{"compound": "ScInAl2N4", "space_group": "P3m1", "system": "-2.25% biaxial strain in the (11-20) plane", "method": "PBE", "lattice parameter a [Å]": 3.294, "lattice constant c [Å]": 10.52, "calculated density [g cm⁻³]": 4.438, "mean NN distance [Å]": 1.939, "shortest center-to-vertex distance in the In coordination polyhedron [Å]": 2.086, "first-shell In bond distance (max.) [Å]": 2.199}
{"compound": "Tl2CdGeTe4", "space_group": "I-42m, no. 121", "system": "+1% axial strain in the [001] direction", "method": "PBEsol", "lattice parameter a [Å]": 8.292, "lattice constant c [Å]": 7.046, "calculated density [g cm⁻³]": 7.570, "mean NN distance [Å]": 2.859, "shortest center-to-vertex distance in the Ge coordination polyhedron [Å]": 2.629, "first-shell Ge bond distance (max.) [Å]": 2.629, "observed": "unstrained Tl2CdGeTe4 (I-42m): a = 8.383, c = 7.077 Å (175 K, diffraction)"}
{"compound": "MoReS2Se2", "space_group": "P-6m2, no. 187", "system": "+0.5% axial strain in the [1-100] direction", "method": "PBE+D3(BJ)", "lattice parameter a [Å]": 3.167, "lattice constant c [Å]": 12.50, "calculated density [g cm⁻³]": 7.730, "mean NN distance [Å]": 2.468, "shortest center-to-vertex distance in the Mo coordination polyhedron [Å]": 2.404, "first-shell Mo bond distance (max.) [Å]": 2.407}
{"compound": "Sn2GeSi5", "space_group": "Cm, no. 8", "system": "+1% axial strain in the [100] direction", "method": "PBEsol", "lattice parameter a [Å]": 15.18, "cell parameter along the b axis [Å]": 4.035, "lattice constant c [Å]": 6.974, "calculated density [g cm⁻³]": 3.951, "mean NN distance [Å]": 2.438, "shortest center-to-vertex distance in the Si coordination polyhedron [Å]": 2.379}
{"compound": "Cs4NaLiSb2Cl12", "space_group": "I4/mmm, no. 139", "system": "-3% axial strain in the [001] direction", "method": "PBEsol", "lattice parameter a [Å]": 10.71, "lattice constant c [Å]": 10.26, "calculated density [g cm⁻³]": 3.469, "mean NN distance [Å]": 2.793, "shortest center-to-vertex distance in the Cs coordination polyhedron [Å]": 3.709, "first-shell Cs bond distance (max.) [Å]": 3.792}
{"compound": "SnCdO2", "space_group": "Cm, no. 8", "system": "biaxially strained by -1.5% in the (010) plane", "method": "rev-vdW-DF2", "lattice parameter a [Å]": 4.678, "cell parameter along the b axis [Å]": 4.688, "lattice constant c [Å]": 11.20, "calculated density [g cm⁻³]": 7.130, "mean NN distance [Å]": 2.245, "shortest center-to-vertex distance in the Sn coordination polyhedron [Å]": 2.162}
{"compound": "Sc3In2N5", "space_group": "I4/mmm", "system": "-0.75% biaxial strain in the (110) plane", "method": "PBEsol", "lattice parameter a [Å]": 3.209, "lattice constant c [Å]": 22.62, "calculated density [g cm⁻³]": 6.193, "mean NN distance [Å]": 2.217, "shortest center-to-vertex distance in the N coordination polyhedron [Å]": 2.172, "first-shell N bond distance (max.) [Å]": 2.333}
{"compound": "NbVO5", "space_group": "Cm", "system": "-1.2% biaxial strain in the (001) plane", "method": "r2SCAN", "lattice parameter a [Å]": 12.13, "cell parameter along the b axis [Å]": 3.659, "lattice constant c [Å]": 4.097, "calculated density [g cm⁻³]": 4.089, "mean NN distance [Å]": 1.752, "shortest center-to-vertex distance in the O coordination polyhedron [Å]": 1.580}